formula, symmetry, system, measured, functional, remark, result
InLa₆Mg, No. 123, using the MgLa₆Al cell parameters, -, PBEsol, -, electronic DOS in a window of about ±0.2 eV centered on the Fermi energy 1.274 states/eV per atom
Ga₄As₃N, No. 215, -, -, RPBE+D3, doubtful, electronic DOS in a window of about ±0.2 eV centered on the Fermi energy 0.077 states/eV per atom
SnSi₄CGe₄, No. 160, at a pressure of 2 GPa, -, PBEsol, -, electronic DOS in a window of about ±0.2 eV centered on the Fermi energy 0.138 states/eV per atom
MnRhAs, P-62m, -, "ordered moment = 3.55 μB (for Mn, roughly, at 6 K, by neutron diffraction)", WC, -, electronic DOS in a window of about ±0.2 eV centered on the Fermi energy 0.585 states/eV per atom; near-E_F spin polarization -47.42 %; maximum local spin moment 3.333 Bohr magnetons
Ni (nickel), -, -, "ordered moment = 0.6 μB (fcc, for Ni, 0 K, neutron diffraction), shear modulus = 77 GPa (approximate), Young's modulus = 207 GPa", PBE, -, electronic DOS in a window of about ±0.2 eV centered on the Fermi energy 1.697 states/eV per atom; average Fermi velocity 2.838 10⁵ m/s; near-E_F spin polarization -79.85 %; maximum local spin moment 0.702 Bohr magnetons; modulus of rigidity (Hill average) 94.14 GPa; aggregate Young's modulus Y (VRH) 243.0 GPa
C15 Ni₂Hf, -, -, -, PBE, -, electronic DOS in a window of about ±0.2 eV centered on the Fermi energy 0.640 states/eV per atom
CrB-type strontium monosilicide, -, biaxially strained by -1.2% in the (100) plane, -, LDA (VWN), -, electronic DOS in a window of about ±0.2 eV centered on the Fermi energy 0.387 states/eV per atom
BiRuO3, R3c, -, -, LDA, -, electronic DOS in a window of about ±0.2 eV centered on the Fermi energy 0.620 states/eV per atom
CuCd₂GeO₄, No. 8, using the Mg₂CuGeO₄ cell parameters, -, LDA, "doubtful: a control may not isolate what it is meant to, or may not be quite as described", electronic DOS in a window of about ±0.2 eV centered on the Fermi energy 0.097 states/eV per atom
TaHfCSi, No. 160, -, -, PBEsol, -, electronic DOS in a window of about ±0.2 eV centered on the Fermi energy 0.558 states/eV per atom; average Fermi velocity 4.561 10⁵ m/s
TaPtSi2, P4/mmm, -, -, PBE, -, electronic DOS in a window of about ±0.2 eV centered on the Fermi energy 0.512 states/eV per atom; average Fermi velocity 5.434 10⁵ m/s
ZnSn₂CaSe₄, No. 99, at a pressure of 2 GPa, -, MS2, -, electronic DOS in a window of about ±0.2 eV centered on the Fermi energy 0.206 states/eV per atom
Pt₂SSe₃, No. 156, -, -, PBE+D3(BJ), doubtful, electronic DOS in a window of about ±0.2 eV centered on the Fermi energy 0.197 states/eV per atom
Ti₂SiGe, No. 47, strained +2.25% in shear between [001] and [010], -, PBE, -, electronic DOS in a window of about ±0.2 eV centered on the Fermi energy 0.606 states/eV per atom; total energy per atom referenced to zero strain -0.614 meV per atom; shear component of the stress tensor -0.486 GPa
Li2PdIn, F-43m, +2.25% uniaxial strain along [111], -, rSCAN, -, electronic DOS in a window of about ±0.2 eV centered on the Fermi energy 0.351 states/eV per atom; average Fermi velocity 9.357 10⁵ m/s
Cu3PS4, Pm, -0.8% biaxial strain in the (001) plane, -, rVV10, -, electronic DOS in a window of about ±0.2 eV centered on the Fermi energy 0.394 states/eV per atom
NiRhRu₂, No. 10, at a pressure of 5 GPa, -, PBEsol, -, electronic DOS in a window of about ±0.2 eV centered on the Fermi energy 1.282 states/eV per atom; average Fermi velocity 3.656 10⁵ m/s
NiCoFe₂B₄, No. 6, -, -, r2SCAN+rVV10, doubtful, electronic DOS in a window of about ±0.2 eV centered on the Fermi energy 0.367 states/eV per atom; near-E_F spin polarization -43.45 %; maximum local spin moment 1.309 Bohr magnetons
Mg4VN4, P-43m, +1.2% biaxial strain in the (110) plane, -, PBEsol, -, electronic DOS in a window of about ±0.2 eV centered on the Fermi energy 0.337 states/eV per atom; near-E_F spin polarization 99.42 %; maximum local spin moment 0.984 Bohr magnetons; total energy per atom referenced to zero strain 2.697 meV per atom; mean in-plane normal stress in the tension-positive convention 3.039 GPa
TiWS₂Se₂, No. 187, -, -, LDA, -, electronic DOS in a window of about ±0.2 eV centered on the Fermi energy 0.239 states/eV per atom
MoC (molybdenum monocarbide), No. 194, -, -, PBEsol, -, electronic DOS in a window of about ±0.2 eV centered on the Fermi energy 0.334 states/eV per atom
NiCoRuSi₆, No. 156, "ε_[0001] = -0.75%, uniaxial", -, PBE, -, electronic DOS in a window of about ±0.2 eV centered on the Fermi energy 0.377 states/eV per atom; total energy per atom referenced to zero strain 0.382 meV per atom; applied uniaxial stress (σ > 0 for tension) -1.304 GPa
NiPtGeSi, No. 31, biaxially strained by +0.8% in the (100) plane, -, SCAN, -, electronic DOS in a window of about ±0.2 eV centered on the Fermi energy 0.304 states/eV per atom
LaHf2Zr, Pmm2, -, -, PBEsol, -, electronic DOS in a window of about ±0.2 eV centered on the Fermi energy 1.179 states/eV per atom; average Fermi velocity 2.568 10⁵ m/s
Ni₃PtSi₄, No. 6, -, -, PBE, -, electronic DOS in a window of about ±0.2 eV centered on the Fermi energy 0.286 states/eV per atom
Li2MnCoP2, P-4m2, -1% biaxial strain in the (001) plane, -, PBE, -, electronic DOS in a window of about ±0.2 eV centered on the Fermi energy 0.560 states/eV per atom; total energy per atom referenced to zero strain 1.569 meV per atom; mean in-plane normal stress in the tension-positive convention -1.926 GPa
YTaCu2Si4, P4mm, -, -, PBEsol, -, electronic DOS in a window of about ±0.2 eV centered on the Fermi energy 0.277 states/eV per atom
tetragonal molybdenum(IV) oxide, -, optimized at 5 GPa from a rutile starting geometry, -, r2SCAN, -, electronic DOS in a window of about ±0.2 eV centered on the Fermi energy 0.198 states/eV per atom; near-E_F spin polarization 100 %; maximum local spin moment 1.899 Bohr magnetons
FeOsLi₂N₆, No. 148, at a pressure of 16 GPa, -, LDA, -, electronic DOS in a window of about ±0.2 eV centered on the Fermi energy 0.585 states/eV per atom; maximum local spin moment 0.001 Bohr magnetons
AlB2-type yttrium diboride, No. 191, -, -, r2SCAN, -, electronic DOS in a window of about ±0.2 eV centered on the Fermi energy 0.287 states/eV per atom; average Fermi velocity 6.444 10⁵ m/s; modulus of rigidity (Hill average) 157.4 GPa; aggregate Young's modulus Y (VRH) 359.6 GPa; elastic stiffness coefficient c11 368.0 GPa; elastic stiffness coefficient c12 51.91 GPa
InTaS₂, No. 194, -, -, TPSS, -, electronic DOS in a window of about ±0.2 eV centered on the Fermi energy 0.373 states/eV per atom
Ge5C3, Cm, -1.5% biaxial strain in the (001) plane, -, GFN1-xTB (tight binding), -, electronic DOS in a window of about ±0.2 eV centered on the Fermi energy 0.173 states/eV per atom; total energy per atom referenced to zero strain 2.735 meV per atom; mean in-plane normal stress in the tension-positive convention -1.391 GPa